Simulation summary

In2Cu2MgS5 (space group Cm, no. 8) (ε_biax = +4.5% in the (010) plane) was studied in r²SCAN+D4, where its strain energy Es equals 31.91 meV atom⁻¹ and its mean in-plane normal stress in the tension-positive convention equals 5.168 GPa.
Within DFT-r2SCAN, Ag3ZnMg2Sr2Si4 (space group Cm, no. 8) is found to have a theoretical band-gap energy of 0.00 eV.
Within DFT-PBEsol, ZrHf3O8 (space group P-4m2, no. 115) (ε_biax = -0.75% in the (100) plane) (remark: doubtful) is found to have a lattice thermal conductivity at 300 K, averaged over x, y and z of 3.684 W/m·K, a κL perpendicular to c at 300 K of 4.065 W/m·K, a κL along the c axis at 300 K of 2.923 W/m·K and an average κL at 300 K (isotopically pure) of 3.688 W/m·K.
Within DFT-PBEsol, Ga3InPSb3 (space group P3m1, no. 156) (-3% uniaxial deformation along [1-100]) is found to have a V/N of 27.4 Å^3/atom.
rock-salt TiN was studied in MS-B86bl, where its V/N equals 9.6 Å^3/atom. When it is measured, the volume is 9.51 Å³/atom (diffraction).
Mo2SeTe3 (space group Pm, no. 6) (-1.5% uniaxial deformation along [100]) was studied in rVV10, where its V/N equals 25.7 Å^3/atom.
Within DFT-r2SCAN, In2Ga2P3Bi (space group Cmm2, no. 35) is found to have a V/N of 25.6 Å^3/atom.
wurtzite AlN (space group P63mc) (+1% uniaxial strain along [0001]) was studied in DFT-r2SCAN, where its strain energy Es equals 1.128 meV atom⁻¹ and its applied uniaxial stress (σ > 0 for tension) equals 3.496 GPa.
Within DFT-r2SCAN, Ba2PtCuSb2 (space group P-6m2) is found to have a bulk resistivity × MFP, c direction of 1278 10⁻¹⁶ Ω m².
Within HSE06@PBE, NaSbN2 (space group R-3m, no. 166) is found to have a theoretical smallest direct gap of 2.965 eV.
ZnGaInO4 (space group R3m, no. 160) (2.5 GPa) was studied in DFT-r2SCAN (remark: without LO-TO splitting), where its ω_max(Γ) equals 661 cm⁻¹.
CdAg2SiSe2Te2 (space group C2, no. 5) was studied in DFT-HSE06, where its maximum zone-centre vibrational frequency of the computational cell equals 402.4 cm⁻¹.
SeO3 (space group R-3c, no. 167) was studied in DFT-r2SCAN, where its maximum zone-centre vibrational frequency of the computational cell equals 737.2 cm⁻¹.
Within MACE-MPA-0 (machine-learned potential), AgIr2Sc3 (space group Cmmm, no. 65) is found to have a lowest zone-centre optic mode frequency (negative when imaginary) of 53.27 cm⁻¹.
rhombohedral Bi2Se3 (space group R-3m, no. 166) (-3% uniaxial deformation along [0001]) was studied in GFN1-xTB (tight binding), where its V/N equals 25.4 Å^3/atom. In experiments on unstrained Bi2Se3 (R-3m), the volume is 28.38 Å³/atom (diffraction).
Within PET-OMat-S (machine-learned potential), delta-Pd2Al3 (space group P-3m1) (+1% biaxial strain in the (11-20) plane) is found to have a strain energy Es of 2.181 meV atom⁻¹ and a mean in-plane normal stress in the tension-positive convention of 2.143 GPa.
Within DFT-r2SCAN, L12 Pd3Ti (space group Pm-3m, no. 221) (uniaxial [111] strain of +3%, laterally clamped) is found to have a lowest zone-centre optic mode frequency (negative when imaginary) of 106.1 cm⁻¹.
CoFBr (space group P2_1/m, no. 11) (lattice fixed to that of CoFCl) was studied in rVV10, where its lowest zone-centre optic mode frequency (negative when imaginary) equals 86.87 cm⁻¹.
Within DFT-r2SCAN, fergusonite YNbO4 (space group C2/c) is found to have a ⟨d⟩ from the Y site to its 8 NNs of 2.359 angstrom.
K2NiF4-type Ca2SiO4 was studied in rev-vdW-DF2, where its lowest zone-centre optic mode frequency (negative when imaginary) equals 200.1 cm⁻¹.
PdPt (space group P-6m2, no. 187) was studied in DFT-HSE06, where its electronic density of states near the Fermi level (within about 0.2 eV) equals 1.040 states/eV per atom.
Within DFT-HSE06, TiNa2F6 (space group P-31m, no. 162) is found to have a theoretical band-gap energy of 7.17 eV.
Hg5S2Se3 (space group R3m, no. 160) was studied in Stillinger-Weber (force field) (remark: without LO-TO splitting), where its ω_max(Γ) equals 339 cm⁻¹.
Within MACE-MPA-0 (machine-learned potential), ZrMgSiO5 (space group Cc, no. 9) is found to have a bulk modulus B of 107 GPa.
Within MACE-MPA-0 (machine-learned potential), Nb3TaAs4O4 (space group Cm, no. 8) is found to have a Voigt–Reuss–Hill shear modulus of 23.30 GPa, a polycrystalline Young's modulus (Hill) of 63.00 GPa, a ν_VRH of 0.352, a longitudinal sound velocity vl (polycrystalline) of 4.326 km/s, a polycrystalline transverse sound velocity of 2.067 km/s and a θD^el of 251.3 K.
Within TM, CrSe (space group P6_3/mmc, no. 194) is found to have an electronic density of states near the Fermi level (within about 0.4 eV) of 0.590 states/eV per atom, a spin polarization ratio near the Fermi energy of 36.44 % and a highest spin moment of any atom of 3.518 μ_B. When CrSe (P63/mmc) is measured, the ordered moment is 2.9 μB (powder, for Cr, in the basal plane, neutron diffraction).
CdZn2W3Ge6 (space group Fmmm, no. 69) was studied in PET-OMAD-S (machine-learned potential), where its ΔEf equals 0.37 eV atom⁻¹.
Within r²SCAN+rVV10, NiCo2Si3P6 (space group C2, no. 5) (8 GPa) is found to have an electronic density of states near the Fermi level (within about 0.4 eV) of 0.421 states/eV per atom.
InGa3Zn2O8 (space group R-3m, no. 166) was studied in DFT (LDA) (remark: doubtful: it includes the strain energy of another functional's geometry), where its ΔEf equals -2.02 eV atom⁻¹.
Within PET-OMAD-S (machine-learned potential), Li2O (space group Pnma, no. 62) (-0.8% uniaxial deformation along [100]) is found to have a strain energy Es of 0.259 meV atom⁻¹ and an applied uniaxial stress (σ > 0 for tension) of -1.344 GPa.
Within DFT-HSE06, ScRu3B2 (space group P6/mmm) (on the lattice of LuRu3B2) is found to have a theoretical band-gap energy of 0.00 eV.
PtSi2 (space group Cmce, no. 64) (lattice fixed to that of NiSi2) was studied in DFT-PBEsol, where its electronic density of states near the Fermi level (within about 0.4 eV) equals 0.248 states/eV per atom.